DFT results

Formula, Functional, Atomic volume [A^3/atom], measured
WZ AlAs, vdW-DF3-opt1, 23.0, AlAs (F-43m): volume = 22.67 Å³/atom (diffraction)